* CdCoF4 (Cmmm, no. 65), AFM, alternating (001) planes: HSE03 computed band gap 3.4 eV
* Zr4Se3Te5 (Pm, no. 6): rev-vdW-DF2 calculated density 6.002 g/cm^3, mean nearest-neighbor separation 2.790 Å, cell length a 6.616 Å, lattice parameter b 3.827 Å, unit cell dimension c 13.55 Å, lattice angle β of the conventional cell 90.17 deg
* W3MoS4Se4 (Pmm2, no. 25), under 2 GPa pressure: GLLB-SC computed direct band gap 1.062 eV
* Cd2SeTe (P4/mmm): r2SCAN formation enthalpy -0.5 eV/atom
* TlSbHf2O6 (Amm2, no. 38): PBEsol calculated density 9.273 g/cm^3, mean nearest-neighbor separation 2.093 Å, cell length a 8.182 Å, lattice parameter b 5.755 Å, unit cell dimension c 5.926 Å, average of the 4 shortest interatomic distances from the Hf site 2.038 Å
* NaLiNb2O6 (R3, no. 146): PBE direction-averaged hole mass mh (harmonic mean) 2.917 m_e
* O3-sodium cobalt oxide, +1% uniaxial deformation along [1-100]: PET-MAD-S 1.6+D3(BJ) (machine-learned potential) average volume per atom 9 Å3/atom
* GeSi11 (Cm, no. 8): GFN1-xTB (tight binding) direction-averaged hole mass mh (harmonic mean) 0.366 m_e
* La2PbSnS6 (P21/c, no. 14): PET-OMat-S (machine-learned potential) bulk modulus 52 GPa
* HfS3 (P21/m): PBE0 computed band gap 2.9 eV [expt.: optical gap 2.8 eV (ZrSe3 type, optical absorption)]
* SnGeSe2, freestanding sheet, isotropic in-plane strain of +1.2%: PW91 (remark: doubtful) CBM depth below vacuum 3.8 eV
* PbFCl-type neodymium oxychloride, +1.5% uniaxial deformation along [100]: PBEsol average volume per atom 18 Å3/atom [expt.: unstrained NdOCl (P4/nmm): volume 18.25 Å³/atom (diffraction)]
* Cu2GeTe3 (copper germanium telluride) (Imm2, no. 44), -1% (100) biaxial strain: PBEsol D(E) averaged from about 0.2 eV below to about 0.2 eV above EF 0.188 states/eV per atom, E(ε) − E(0) 1.529 meV per atom, mean in-plane stress σ∥ (positive = tensile) -0.860 GPa
* NbWMo2 (Pm, no. 6), (001) plane strained biaxially by +2%, remaining dimensions unchanged: PBEsol computed band gap 0.0 eV
* RbI3 (rubidium triiodide) (I4/mmm, no. 139): LDA (remark: doubtful: it relaxed to a cell whose proportions differ from the given one's by over 8%) formation enthalpy -1.1 eV/atom [expt.: RbI3 (Pnma): formation enthalpy -82.8 kcal/mol (298 K)]
* tetragonal PbTiO3 (P4mm): r2SCAN computed band gap 2.1 eV
* BaSrZr2O6 (Imm2), at 8 GPa: r2SCAN average volume per atom 14 Å3/atom
* Mg3ZnO4 (Cmmm, no. 65), +1% uniaxial deformation along [100]: PBE average volume per atom 10 Å3/atom
* CsHSO4 (P21/c), -2.4% uniaxial strain along [100], other dimensions held: HSE06@PBE computed direct band gap 7.646 eV
* Hg2GeSe4 (I-4), +1% biaxial strain in the (100) plane: PBEsol average volume per atom 26 Å3/atom [expt.: unstrained Hg2GeSe4 (I-4): volume 25.93 Å³/atom (diffraction)]
* marcasite-type ruthenium diarsenide (Pnnm, no. 58), -1.5% uniaxial deformation along [010]: PBE wavenumber of the lowest-lying optical phonon at the Brillouin zone centre (negative if imaginary) 124.4 1/cm
* Co2NiIn (I4/mmm, no. 139): SevenNet-0 (machine-learned potential) average volume per atom 13 Å3/atom
* InSc2AlN4 (P3m1): PBE single-crystal elastic constant C13 107.7 GPa, single-crystal elastic constant C33 193.4 GPa, single-crystal elastic constant C44 57.48 GPa
* CsBaBr3 (Pnma, no. 62), using the CsSrBr3 cell parameters: HSE06@PBE computed direct band gap 5.880 eV
* LiTl2InF6 (Fm-3m, no. 225), -1% uniaxial deformation along [001]: vdW-DF2 computed direct band gap 3.914 eV
* wurtzite cadmium sulphide (P63mc, no. 186): PBEsol single-crystal elastic constant C33 88.86 GPa, single-crystal elastic constant C44 13.58 GPa, Poisson's ratio (Voigt–Reuss–Hill average) 0.379, polycrystalline longitudinal sound velocity 4.101 km s⁻¹, vt (polycrystal) 1.812 km s⁻¹, elastic Debye temperature θD 208.0 K [expt.: C33 94.4 GPa (greenockite, single crystal, 298 K), C44 15 GPa (wurtzite, 300 K), Poisson's ratio 0.38 (hexagonal, 293 K, polycrystal average from single-crystal data), longitudinal speed of sound 4.24 km/s (wurtzite), transverse speed of sound 1800 m/s (hexagonal, class 6mm, piezoelectrically stiffened shear mode v4D), Debye temperature 210 K (300 K)]
* Ag2CdSnTe4 (I-42m), at 1 GPa: PBEsol cell length a 6.365 Å, unit cell dimension c 12.69 Å, calculated density 6.181 g/cm^3, mean nearest-neighbor separation 2.732 Å, average of the 4 shortest interatomic distances from the Ag site 2.710 Å
* Sc3In2N5 (Immm, no. 71): r2SCAN direction-averaged hole mass mh (harmonic mean) 0.463 m_e
* CrTiSiN (R3m, no. 160), +2% (0001) biaxial strain: PBEsol D(E) averaged from about 0.2 eV below to about 0.2 eV above EF 0.900 states/eV per atom, Fermi-surface average of vF 2.149 10⁵ m/s, spin polarization ratio near the Fermi energy 8.05 %, maximum local spin moment 0.618 μ_B, E(ε) − E(0) 6.493 meV per atom, mean in-plane stress σ∥ (positive = tensile) 4.857 GPa
* Au (Fm-3m): LDA D(E) averaged from about 0.2 eV below to about 0.2 eV above EF 0.281 states/eV per atom, Fermi-surface average of vF 13.47 10⁵ m/s, shear modulus (VRH average) 26.93 GPa, Hill-averaged Young's modulus 77.22 GPa, single-crystal elastic constant C11 213.9 GPa, single-crystal elastic constant C12 184.2 GPa [expt.: shear modulus 27 GPa (approximate value), Young's modulus 79 GPa (annealed), C11 186 GPa (single crystal, 298 K, adiabatic), C12 163.8 GPa (single crystal)]
* RuMn3Te8 (R-3, no. 148): PBEsol D(E) averaged from about 0.4 eV below to about 0.4 eV above EF 0.703 states/eV per atom, spin polarization ratio near the Fermi energy -70.27 %, maximum local spin moment 1.373 μ_B
* WMoO4 (P-6m2, no. 187), under uniaxial strain of +1% in the [1-100] direction, other dimensions fixed: PBE+D3(BJ) E(ε) − E(0) 1.649 meV per atom, applied uniaxial stress (σ > 0 for tension) 4.889 GPa